Computed values

When Ti5V intermetallic (Amm2) is calculated with DFT-PBEsol, the atomic volume is 16.0 Å³ per atom.
When CrAu3 (I4/mmm) is calculated with DFT-PBEsol, the atomic volume is 16.3 Å³ per atom.
In the lab, Sr2MgAl3 (P63/mmc) shows a volume of 29.69 Å³/atom (293 K, diffraction). When Sr2MgAl3 intermetallic (Cm) is calculated with vdW-DF3-opt1, the atomic volume is 26.2 Å³ per atom.
When Ti2Co4InAl intermetallic (P4/mmm) is calculated with DFT-PBEsol, the atomic volume is 12.7 Å³ per atom.
In the lab, MgV2O4 (Fd-3m) shows a volume of 10.66 Å³/atom (diffraction). When spinel MgV2O4 (Fd-3m) is calculated with DFT-r2SCAN (remark: not the ground state), the atomic volume is 10.6 Å³ per atom.
As measured, MgGeO3 (C2/c) has a volume of 10.88 Å³/atom (293 K, diffraction). We ran DFT-HSE06 on post-perovskite MgGeO3 and found that its atomic volume is 9.1 Å³ per atom.
We ran DFT-PBEsol on LaFe4Al8 intermetallic (I4/mmm) and found that its atomic volume is 14.7 Å³ per atom.
When InBiV2O8 (I-4) is calculated with GAM, the atomic volume is 12.5 Å³ per atom.
We ran DFT-PBEsol on Sr2Mg2ZnIn3Si4 (Cm) and found that its atomic volume is 21.8 Å³ per atom.
We ran DFT-PBEsol on the chromium cobalt fluoride CrCoF6 (R-3) and found that its atomic volume is 11.6 Å³ per atom.
When CsRb2IrO4 (I-4m2) is calculated with DFT-PBEsol, the atomic volume is 20.5 Å³ per atom.
We ran MACE-MPA-0+D3(BJ) (machine-learned potential) on K4Li2AlGaP4 (I222) (+0.75% biaxial strain in the (001) plane) and found that its atomic volume is 22.3 Å³ per atom.
When KBrF2 (R-3m) is calculated with SCAN, the atomic volume is 23.1 Å³ per atom.
We ran DFT-r2SCAN on Ag2ZnSiSSe3 (Cm) (-2.4% biaxial strain in the (001) plane) and found that its atomic volume is 23.0 Å³ per atom.
When Ga4Si3GeO14 (R-3m) is calculated with DFT-r2SCAN, the atomic volume is 9.0 Å³ per atom.
In experiments on VRh (P4/mmm) at ambient pressure, the volume is 13.58 Å³/atom (diffraction). We ran DFT-HSE06 on VRh (P4/mmm) (at 6 GPa) and found that its atomic volume is 12.9 Å³ per atom.
We ran DFT-PBEsol on TiSiO4 (I-4m2) and found that its atomic volume is 10.1 Å³ per atom.
We ran DFT-PBEsol on the sodium rhodium fluoride NaRhF6 (R-3) and found that its atomic volume is 15.3 Å³ per atom.
When SnHg3S4 (P-43m) (-1% biaxial strain in the (001) plane) is calculated with DFT-HSE06, the atomic volume is 27.7 Å³ per atom.
When Sn3GeSe4 (R3m) (+0.5% uniaxial strain along [0001]) is calculated with PET-MAD-S 1.6 (machine-learned potential), the atomic volume is 28.4 Å³ per atom.
When FePd4Ni4 intermetallic (C2/m) (+1% biaxial strain in the (100) plane) is calculated with SevenNet-l3i5 (machine-learned potential), the atomic volume is 13.2 Å³ per atom.
We ran DFT-PBEsol on the cadmium gold arsenide CdAu4As2 (R-3m) and found that its atomic volume is 18.3 Å³ per atom.
When the calcium nickel cobalt carbide CaNiCoC2 (I-4m2) is calculated with HISS, the atomic volume is 11.2 Å³ per atom.
We ran HSE12s on IrAuCd2In2 intermetallic (P4/mmm) and found that its atomic volume is 22.5 Å³ per atom.